[HSEsol] S4 Sn2 Te2 Zr1 (P-3m1): mean density of states in a window of roughly ±0.2 eV centred on EF = 0.188 states/eV per atom
[GGA-PBEsol] Ag-Pd-Zn compound AgPd2Zn (Fm-3m), started as Fm-3m: ΔEf = -0.3 eV atom⁻¹
[r2SCAN meta-GGA] tantalum silicide (TaSi2) (Cmcm): mass per unit volume = 8.796 g/cc, nearest-neighbor distance averaged over all atoms = 2.514 Å, lattice constant a = 3.536 Å, length of lattice vector b = 14.23 Å, cell length c = 3.558 Å, ⟨dNN⟩ (Ta site, 10-fold coordination) = 2.707 Å [measured: TaSi2 (P6222): density 9.1 g/cm³ (ceramic, 298 K)]
[r2SCAN+rVV10] Cl16 Ge3 Sn3 (P1): electron effective mass = 1.62 m_0
[r2SCANh] S (Pnnm): theoretical lowest direct bandgap = 3.221 eV
[r2SCAN+rVV10] C3 Ge4 Si1 (Pmm2), at 8 GPa: volume per atom = 15 A^3/atom
[HSE06 hybrid DFT] scandium palladium silicide (Sc2PdSi2) (C2/m): theoretical E_gap = 0.0 eV
[DFT-LDA] vanadium nickel arsenide (VNi5As) (P4/mmm): second-order elastic constant C13 = 188.8 GPa, second-order elastic constant C33 = 265.2 GPa, second-order elastic constant C44 = 80.53 GPa, largest atomic spin magnetic moment = 0.282 μ_B, Hill-averaged Poisson ratio = 0.362, speed of sound (longitudinal, polycrystalline) = 5.910 km/s
[HSE06 hybrid DFT] calcium lead oxide (Ca2PbO4) (I4/mmm), on the lattice of Ca2ZrO4: theoretical E_gap = 2.8 eV [measured: unstrained Ca2PbO4 (orthorhombic, Pbam): band gap 2.94 eV (powder)]
[PET-MAD-S 1.6 (machine-learned potential)] Ag2 Li1 P1 Se4 (I-4) (remark: without LO-TO splitting): ω_max(Γ) = 396 cm^-1
[PBEsol+SOC] titanium chromium nitride (Ti4CrN4) (I4/m): mean density of states in a window of roughly ±0.2 eV centred on EF = 0.415 states/eV per atom, largest atomic spin magnetic moment = 0.960 μ_B, largest orbital moment magnitude on any atom = 0.005 μ_B
[GGA-PBEsol] yttrium vanadium iridium antimonide (YVIr2Sb2) (Pmn21): ΔEf = -0.6 eV atom⁻¹
[r2SCAN meta-GGA] Cr-Ir compound Cr2Ir (C2/m): volume per atom = 12 A^3/atom
[MACE-MPA-0+D3(BJ) (machine-learned potential)] Br4 Cl2 Li1 Rb1 Te1 (C2) (remark: without LO-TO splitting): ω_max(Γ) = 276 cm^-1
[RPA@r2SCAN] 1T-TiSe2: relative energy vs. the R-3m polymorph = -4.69 meV per atom
[evGW0@PBEsol] CsBiTe2 (R3m): theoretical lowest direct bandgap = 1.992 eV